Simulation summary

cubanite (CuFe2S3) (Pnma) by LAK -> stiffness matrix element C33 103 GPa, stiffness matrix element C44 27.2 GPa, stiffness matrix element C66 18.7 GPa
CuSiO3·H2O (R-3) by BEEF-vdW -> stiffness matrix element C33 145 GPa, stiffness matrix element C44 38.1 GPa, stiffness matrix element C66 36.0 GPa
gamma-germanium nitride by DFT (PBE) -> stiffness matrix element C33 347 GPa, stiffness matrix element C44 213 GPa, stiffness matrix element C66 213 GPa
cubic platinum diarsenide (Pa-3, no. 205) by DFT (r2SCAN) -> stiffness matrix element C33 332 GPa, stiffness matrix element C44 80.8 GPa, stiffness matrix element C66 80.8 GPa
skutterudite CeFe₄P₁₂ by rev-vdW-DF2 -> stiffness matrix element C33 359 GPa, stiffness matrix element C44 129 GPa, stiffness matrix element C66 129 GPa
anti-NiAs-type chromium monohydride by DFT-LDA -> stiffness matrix element C33 534 GPa, stiffness matrix element C44 216 GPa, stiffness matrix element C66 150 GPa
Ti₂GaN MAX phase by AM05 -> stiffness matrix element C33 302 GPa, stiffness matrix element C44 130 GPa, stiffness matrix element C66 120 GPa
cubic Zr₃Al (Pm-3m, no. 221) by SCAN -> stiffness matrix element C33 151 GPa, stiffness matrix element C44 75.1 GPa, stiffness matrix element C66 75.1 GPa
cubic gadolinium hexaboride (Pm-3m, no. 221) by DFT (PBE) -> stiffness matrix element C33 462 GPa, stiffness matrix element C44 51.6 GPa, stiffness matrix element C66 51.6 GPa; vs observed: C44 42 GPa (single crystal, 200 K, ultrasonic)
cubic cesium lead chloride by DFT (PBEsol) -> stiffness matrix element C33 58.5 GPa, stiffness matrix element C44 4.8 GPa, stiffness matrix element C66 4.8 GPa; vs observed: C44 5.04 GPa (by ultrasound)
dimorphite (As4S3) (Pnma) by rVV10 -> stiffness matrix element C33 19.6 GPa, stiffness matrix element C44 8.9 GPa, stiffness matrix element C66 8.1 GPa
monoclinic lanthanum phosphate (P2₁/c, no. 14) by MS2 -> stiffness matrix element C33 174 GPa, stiffness matrix element C44 44.1 GPa, stiffness matrix element C66 45.6 GPa
reedmergnerite (NaSi₃BO₈) by revTPSS -> stiffness matrix element C33 104 GPa, stiffness matrix element C44 54.9 GPa, stiffness matrix element C66 34.3 GPa
L12 ZrRh3 (Pm-3m) by rVV10 -> stiffness matrix element C33 304 GPa, stiffness matrix element C44 137 GPa, stiffness matrix element C66 137 GPa
CuInTe2 (I-42d) by BLYP -> stiffness matrix element C33 49.5 GPa, stiffness matrix element C44 24.2 GPa, stiffness matrix element C66 24.7 GPa
hexagonal Ti₂InC (P6₃/mmc, no. 194) by optB86b-vdW -> stiffness matrix element C33 256 GPa, stiffness matrix element C44 90.3 GPa, stiffness matrix element C66 112 GPa
orthorhombic magnesium chromite (Cmcm, no. 63) by hybrid DFT (HSE06) -> stiffness matrix element C33 387 GPa, stiffness matrix element C44 137 GPa, stiffness matrix element C66 120 GPa
AlB2-type HfB2 (P6/mmm) by DFT (r2SCAN) -> stiffness matrix element C33 468 GPa, stiffness matrix element C44 271 GPa
rock salt europium sulfide by r²SCAN0 -> stiffness matrix element C33 130 GPa, stiffness matrix element C44 28.8 GPa, stiffness matrix element C66 28.8 GPa; vs observed: C44 27.3 GPa (cubic, 77 K)
strontianite (strontium carbonate) (Pnma, no. 62) by DFT (r2SCAN) -> stiffness matrix element C33 109 GPa, stiffness matrix element C44 38.9 GPa, stiffness matrix element C66 28.1 GPa
rock-salt BaS (Fm-3m) by BLYP -> stiffness matrix element C33 78.7 GPa, stiffness matrix element C44 19.4 GPa, stiffness matrix element C66 19.4 GPa
orthorhombic molybdenum borocarbide (Cmcm, no. 63) by rVV10 -> stiffness matrix element C33 538 GPa, stiffness matrix element C44 167 GPa, stiffness matrix element C66 172 GPa
AlSb (F-43m) by PBE+D3 -> stiffness matrix element C33 81.3 GPa, stiffness matrix element C44 38.0 GPa, stiffness matrix element C66 38.0 GPa; vs observed: C44 41.55 GPa (sphalerite, 300 K, ultrasonic wave propagation)
monoclinic lithium azide (C2/m, no. 12) by r²SCAN+rVV10 -> stiffness matrix element C33 157 GPa, stiffness matrix element C44 4.8 GPa, stiffness matrix element C66 24.9 GPa
rhombohedral praseodymium aluminate by rev-vdW-DF2 -> stiffness matrix element C33 404 GPa, stiffness matrix element C44 122 GPa, stiffness matrix element C66 110 GPa
3C-SiC (F-43m) by revPBE -> stiffness matrix element C33 376 GPa, stiffness matrix element C44 235 GPa, stiffness matrix element C66 235 GPa; vs observed: C44 236 GPa
cubic uranium dioxide (Fm-3m, no. 225) by revPBE -> stiffness matrix element C33 358 GPa, stiffness matrix element C44 60.4 GPa, stiffness matrix element C66 60.4 GPa; vs observed: C44 62 GPa (fluorite, single crystal, 298 K)
skutterudite CeOs₄P₁₂ by OFR2 -> stiffness matrix element C33 360 GPa, stiffness matrix element C44 122 GPa, stiffness matrix element C66 122 GPa
half-Heusler LaPdBi by r²SCAN+D3 -> stiffness matrix element C33 142 GPa, stiffness matrix element C44 31.2 GPa, stiffness matrix element C66 31.2 GPa
face-centered cubic lead by r²SCAN+D4 -> stiffness matrix element C33 53.6 GPa, stiffness matrix element C44 18.3 GPa, stiffness matrix element C66 18.3 GPa; vs observed: C44 14.9 GPa (single crystal, 298 K, adiabatic)
zinc blende boron phosphide (F-43m, no. 216) by optB86b-vdW -> stiffness matrix element C33 339 GPa, stiffness matrix element C44 185 GPa, stiffness matrix element C66 185 GPa; vs observed: C44 190 GPa (single crystal, picosecond interferometry at room temperature)
rock salt ytterbium monoselenide (Fm-3m, no. 225) by r²SCAN+D4 -> stiffness matrix element C33 154 GPa, stiffness matrix element C44 32.8 GPa, stiffness matrix element C66 32.8 GPa